Compound	Symmetry	expt.	Method	Calculated band gap [eV]
Bi8As16O35	P1	-	G0W0 with spin-orbit coupling	3.15
α-tellurium dioxide	P4_12_12	band gap = 3.69 eV (powder, 295 K, diffuse reflectance)	HSE06	4.15